DFT-r2SCAN gives Ba2YBiO2Te3 (Cm) a mean atomic volume of 30 Å^3/atom.

HISS predicts that Ta2Al3Ti2 (R-3m) (remark: without LO-TO splitting) has a highest phonon wavenumber at q = 0 (without LO–TO splitting) of 331 1/cm.

DFT (LDA) predicts that HfZr2N (Immm) has a density of electronic states g(E) within roughly 0.2 eV on either side of the Fermi level of 0.591 states/eV per atom and an average Fermi velocity of 3.634 10⁵ m/s.

PET-OMat-S (machine-learned potential) predicts that SrCoGaO6 (P-31c) has a mean atomic volume of 13 Å^3/atom.

SCAN gives BaRhIrSn2 (I-4m2) (biaxially strained by +1.2% in the (100) plane) a calculated E_gap of 0.0 eV.

LAK gives Pd3Cd (Pm-3m) (fixed Pd3In cell) a calculated E_gap of 0.0 eV.

DFT-PBEsol predicts that Cd3Zn5S4Se4 (P3m1) (at 6 GPa) has a mean atomic volume of 21 Å^3/atom.

DFT-HSE06 gives TiCoNiCu (Pmmm) a density of electronic states g(E) within roughly 0.2 eV on either side of the Fermi level of 0.142 states/eV per atom, a GH of 91.72 GPa, a Young's modulus (Voigt–Reuss–Hill average) of 238.6 GPa, a Poisson's ratio (Hill) of 0.301, a polycrystalline P-wave velocity of 6.255 km/s and a shear sound speed (polycrystalline) of 3.339 km/s.

DFT-r2SCAN gives ordered Mo0.5W0.5O3 (P4mm) (-1.6% [110] uniaxial strain) a mean atomic volume of 14 Å^3/atom.

PBEsol+DMFT predicts that Fe14CoNi (I4/mmm) has a largest paramagnetic-state d-shell local moment at long times of 1.862 μB and an instantaneous d-shell moment (maximum over sites) of 2.380 μB.

As measured, WV2O6 (P42/mnm) has an ordered moment of 0.9 μB (for V, neutron powder diffraction). DFT-HSE06 gives WV2O6 (C2) (spins alternating (110) planes) a calculated direct band gap of 1.400 eV and a largest local spin magnetic moment μ_spin of 1.310 μB.

GFN1-xTB (tight binding) gives WMo2S4Se2 (P-6m2) (remark: doubtful: it relaxed to a cell whose proportions differ from the given one's by over 8%) a mean atomic volume of 18 Å^3/atom.

DFT-PBEsol predicts that RbMgIrCl6 (P312) has a low-frequency dielectric constant of 5.

optB88-vdW gives K3WO4F (P-43m) (remark: doubtful) a directional harmonic mean hole mass ⟨1/mh*⟩⁻¹ of 6.452 m0.

DFT-r2SCAN predicts that YSc4Mn5 (P4/mmm) has a density of electronic states g(E) within roughly 0.2 eV on either side of the Fermi level of 1.198 states/eV per atom, a spin polarisation of the electronic states near the Fermi level of -58.69 % and a largest local spin magnetic moment μ_spin of 3.554 μB.

PBEsol+DMFT predicts that monoclinic Na2Co2TeO6 has a largest paramagnetic-state d-shell local moment at long times of 2.875 μB and an instantaneous d-shell moment (maximum over sites) of 2.899 μB.

DFT-r2SCAN predicts that Ti4NbW3Cu4 (Pmm2) has a mean atomic volume of 15 Å^3/atom.

rVV10 predicts that C12H8O4S4 (C222_1) (biaxially strained by +1.2% in the (001) plane) has a CBM effective mass of 1.96 m0.

DFT-HSE06 predicts that SrFe2O4 (Imma) has a total magnetic moment per atom of 0.0 Bohr magnetons per atom.

DFT-r2SCAN gives RhPdNi2Ge2 (P4mm) (+1.5% [100] uniaxial strain) a length of lattice vector c of 6.226 Å, a density of 9.877 g/cm³, an average nearest-neighbor distance of 2.385 Å, a shortest Ge–X distance (X in the first shell) of 2.356 Å, a maximum distance from Ge to its first-shell neighbors of 2.614 Å and a ⟨ε⊥⟩ of -0.581 %.

DFT-HSE06 gives matlockite-type CaFCl a wavenumber of the lowest-lying optical phonon at the Brillouin zone centre (negative if imaginary) of 131.8 1/cm.

r2SCAN+D3(BJ) gives ordered HfSe1.25S0.75 (Pm) (Pm ordering, 50% unlike pairs) a heat of formation of -1.7 eV/atom.

DFT-PBEsol gives Zr2Ta2C3 (C2/m) a mean atomic volume of 13 Å^3/atom.

MACE-MPA-0 (machine-learned potential) gives Sn3PtS7Te (R3m) a B0 of 38 GPa.

DFT-PBEsol gives CsCuF4 (P4/mmm) a real part of the complex refractive index at 589 nm of 1.017, a real part of the complex refractive index at 193 nm of 1.433 and an optical extinction coefficient at a wavelength of 193 nm of 0.019.

DFT-r2SCAN gives CdCrSi4O10 (P4/ncc) (remark: without LO-TO splitting) a highest phonon wavenumber at q = 0 (without LO–TO splitting) of 1287 1/cm.

In experiments on TiCo2Al (Fm-3m), the saturation moment per atom is 0.175 μB (L2_1). WC gives Heusler TiCo2Al a total magnetic moment per atom of 0.2 Bohr magnetons per atom.

PET-OMat-S (machine-learned potential) predicts that TlErS2 (P63/mmc) has a B0 of 46 GPa.

Experimentally, unstrained Na2H11PO8 (Pmn21) has a volume of 9.40 Å³/atom (diffraction). r2SCAN+D3(BJ)-ATM gives Na2H11PO8 (Pmn2_1) (-1.5% [100] uniaxial strain) a mean atomic volume of 9 Å^3/atom.

HSE06+BSE predicts that Sr3WO6 (C2/m) (+2% biaxial strain in the (010) plane) has a lowest direct exciton binding energy of 1.165 eV, a spectral position of the lowest-energy bright exciton of 3.966 eV and a refractive index at 589 nm including excitonic effects of 2.141.

DFT-PBEsol predicts that Al3Cu7 (Cm) (fixed Ni3Cu7 cell) has an average nearest-neighbor distance of 2.437 Å and a mean distance d_avg of the 12 nearest atoms from the Al site of 2.529 Å.

WC predicts that CuLuTe2 (R-3m) (remark: doubtful: the gap is so narrow that the bands may be crossed or inverted) has a calculated E_gap of 0.1 eV.